Crystal	Space group	System	Method	Remark	Result	measured
γ-CuBr	-	-	PBE	-	shear modulus (Hill average) 11.67 GPa; Young's modulus (Hill average) 32.09 GPa; elastic constant C11 51.50 GPa; elastic constant C12 38.65 GPa; elastic constant C44 17.39 GPa	C11 = 43.5 GPa, C12 = 34.9 GPa, C44 = 14.7 GPa
L12 LaSn3	Pm-3m	-	PBEsol	-	mean Fermi velocity 6.225 10⁵ m/s	-
Pd2ScHg	No. 225	-	r2SCAN	-	volume 17.5 Å³/atom	-
HfTaC2	No. 123	-	SevenNet-l3i5 (machine-learned potential)	-	shear modulus (Hill average) 170.1 GPa; Young's modulus (Hill average) 426.2 GPa; elastic constant C11 504.9 GPa; elastic constant C12 235.5 GPa; elastic constant C13 126.3 GPa; elastic constant C33 601.6 GPa	HfTaC2 (alloy, Fm-3m): Young's modulus = 523.8 GPa
HfC	No. 186	-	PBE	without LO-TO splitting	highest zone-center phonon frequency 654 cm-1	-
K2Na2OI2	No. 139	shear strain of +3.6% between the [100] and [001] directions	r2SCAN+rVV10	-	energy relative to the unstrained cell 0.762 meV/atom; shear stress 0.228 GPa	-
LiAuSn2	No. 164	under uniaxial strain of -0.5% in the [0001] direction	r2SCAN	-	density of states within about 0.2 eV of the Fermi level 0.334 states/eV per atom; mean Fermi velocity 10.11 10⁵ m/s	-
RbCdF3	No. 221	in the RbZnF3 lattice	PBEsol	-	calculated smallest direct gap 6.218 eV	-